Simulation summary

DFT (PBE) predicts that orthorhombic KYSn [Pnma, no. 62] has a net spin moment of 0.0 μ_B/atom.
r²SCAN+rVV10 predicts that triclinic NaPt2O4 [P-1, no. 2] has a density ρ of 8.55 g/cc, an energy relative to competing phases of 167 meV/atom and a cohesive energy Ec of 4.35 eV atom⁻¹.
Experiment gives Cs2NaLaCl6 (Fm-3m) a formation enthalpy of -2391 kJ/mol (ideal cryolite (elpasolite), cubic, single crystal, 298 K, solution calorimetry with thermochemical cycle). hybrid DFT (HSE06) predicts that elpasolite Cs2NaLaCl6 has a formation energy from the elements of -2.3 eV atom⁻¹.
DFT (r2SCAN) predicts that trigonal MgAl2Si2 [P-3m1, no. 164] has a density ρ of 2.35 g/cc, an energy relative to competing phases of 38 meV/atom, a cohesive energy Ec of 3.67 eV atom⁻¹ and a density of states at the Fermi level of 0.13 per eV per atom.
r²SCAN+rVV10 predicts that tetragonal CsVH3 [P4/mmm, no. 123] has a calculated E_gap of 0.0 eV.
r²SCAN+D4 gives monoclinic (SBr2)(POBr3) [P2_1/m, no. 11] an average volume per atom of 31 Å3/atom.
In the lab, LaNi2 (phase not stated) shows a formation enthalpy of -59.9 kJ/mol, or -0.207 eV/atom. DFT (PBE) predicts that hexagonal LaNi2 [P6/mmm, no. 191] has a formation energy from the elements of -0.3 eV atom⁻¹.
r²SCAN+U gives rhombohedral MnPdF6 [R-3, no. 148] a density ρ of 4.55 g/cc and an energy relative to competing phases of -12 meV/atom.
r²SCAN with independent particles and HSE06's gap, where absorption reaches 1 per μm predicts that trigonal ordered Cs0.5RbNa1.5P [P3m1, no. 156] (gap: HSE06, wavelength: 589, thickness: 500) has a threshold energy hν for an absorption coefficient of 1 per micron of 0.65 eV.
DFT (r2SCAN) gives Ba2InHO3 [Immm] a formation energy from the elements of -2.1 eV atom⁻¹.
DFT (r2SCAN) predicts that Tl7Fe2O2Cl8 [Immm] has a highest magnetic moment on any atom of 3.51 μ_B, a saturation magnetization of 0.00 T, a Fermi-level spin polarization magnitude of 0.0 % and a FM stabilisation energy against the most favourable competing order of -100 meV per magnetic atom.
hybrid DFT (HSE06) gives ZnGaSbTe [Pmm2] a calculated E_gap of 1.3 eV.
DFT (r2SCAN) predicts that anti-post-perovskite V3PN has a formation energy from the elements of -1.1 eV atom⁻¹.
DFT (r2SCAN) gives tetragonal YPt3B [I4mm, no. 107] an average volume per atom of 16 Å3/atom.
PBE0 gives rhombohedral KBF4 [R3m, no. 160] a net spin moment of 0.0 μ_B/atom.
DFT (r2SCAN) gives orthorhombic AcCdInO4 [Pmc2_1, no. 26] a density ρ of 8.36 g/cc, an energy relative to competing phases of 135 meV/atom and a cohesive energy Ec of 4.84 eV atom⁻¹.
r²SCAN+U gives orthorhombic BaEu2NiO5 [Immm, no. 71] a formation energy from the elements of -2.7 eV atom⁻¹.
r²SCAN+rVV10 predicts that Cr3O8 [C2/m] has a highest magnetic moment on any atom of 1.55 μ_B, a saturation magnetization of 0.00 T and a FM stabilisation energy against the most favourable competing order of -6.6 meV per magnetic atom.
r²SCAN+U gives tetragonal FeRhSbO6 [P4_2nm, no. 102] a highest magnetic moment on any atom of 4.00 μ_B, a saturation magnetization of 0.00 T and a FM stabilisation energy against the most favourable competing order of -14 meV per magnetic atom.
hybrid DFT (HSE06) predicts that tetragonal RaBaOSe [P4/nmm, no. 129] has a calculated E_gap of 3.1 eV.
DFT (r2SCAN) predicts that Ti4MoAs4 [I4/m] has an average volume per atom of 19 Å3/atom.
G0W0 from r²SCAN, before the exciton gives orthorhombic SrB3PO8 [P2_12_12_1, no. 19] a calculated G0W0 band gap without excitonic effects of 9.33 eV.
r²SCAN+rVV10 gives hexagonal Ba3SnN [P6_3/mmc, no. 194] a net spin moment of 0.2 μ_B/atom.
When CuGeO3 (Pmma) is measured, the density is 5.1 g/cm³ (300 K). DFT (r2SCAN) predicts that orthorhombic CuGeO3 has a density ρ of 5.03 g/cc, an energy relative to competing phases of 36 meV/atom and a cohesive energy Ec of 4.62 eV atom⁻¹.